Simulation summary

With rVV10, we obtain for Rn in Fm-3m, #225 (initial space group R-3m) a K_0 of 7 GPa.
With r2SCAN+D3(BJ), we obtain for VS2H in R3m, #160 a K_0 of 60 GPa.
Calculations on Fe3Pt12Cu in P4/mmm, #123 with DFT-r2SCAN (remark: not the ground state) yield a K_0 of 247 GPa.
With PET-MAD-S 1.6 (machine-learned potential), we obtain for CuIn2BiSe2 in I-4m2, #119 a K_0 of 49 GPa.
Calculations on ordered Ga0.25Al0.75P0.75As0.25 in R3m, #160 with DFT-HSE06 yield a K_0 of 86 GPa.
Calculations on Fe3Mo in Pm-3n, #223 with DFT-PBEsol yield a K_0 of 236 GPa.
With DFT-PBEsol, we obtain for Al2V3Mo2 in R-3m, #166 a K_0 of 192 GPa.
With DFT-r2SCAN, we obtain for TiFeRhGe in F-43m, #216 a K_0 of 194 GPa.
Calculations on Ta2Cd in Fmmm, #69 with DFT-r2SCAN yield a K_0 of 155 GPa.
Calculations on Cs3SO4H in P-43m (on the lattice of Cs3SO4F) with DFT-r2SCAN yield a K_0 of 25 GPa.
Calculations on In5GaP4Sb2 in Pm, #6 with PET-OMAD-S (machine-learned potential) yield a K_0 of 56 GPa.
With EAM (force field), we obtain for Ta8Ni3Pt in I4122 a K_0 of 167 GPa.
With DFT-PBEsol, we obtain for Na2TiF6 in P-31m, #162 (at the lattice parameters of Ag2TiF6) a K_0 of 24 GPa.
Calculations on ordered CaIn0.5Ga0.5N in P4mm, #99 with SevenNet-0 (machine-learned potential) yield a K_0 of 63 GPa.
Calculations on Sr4CuAuBi2 in P4/mmm, #123 with MACE-MPA-0 (machine-learned potential) yield a K_0 of 27 GPa.
With PET-OMat-S (machine-learned potential), we obtain for HgInPS in R3m, #160 a K_0 of 52 GPa.
With SevenNet-0 (machine-learned potential), we obtain for Hf2Rh in I4/mmm a K_0 of 157 GPa.
With DFT-PBEsol, we obtain for TiMo in Pmmn a K_0 of 179 GPa.
Calculations on Ni3Au in P6_3/mmc, #194 (at the lattice parameters of Ni3In) with DFT-r2SCAN yield a K_0 of 161 GPa.
Calculations on TaTi2S2Se4 in Cm, #8 with rVV10 yield a K_0 of 40 GPa.
Calculations on CoSi in P213 (on the lattice of VSi) with DFT-PBEsol yield a K_0 of 25 GPa. In the lab, unstrained CoSi (P213) shows a bulk modulus of 207 GPa.
Calculations on Ag2Zn3Al3 in R32 with PET-OMat-S (machine-learned potential) yield a K_0 of 77 GPa.
Calculations on H5AsCl2 in Imm2, #44 with SevenNet-l3i5+D3(BJ) (machine-learned potential) yield a K_0 of 10 GPa.
Calculations on V2C in P-3m1, #164 with PET-MAD-S 1.6 (machine-learned potential) yield a K_0 of 213 GPa.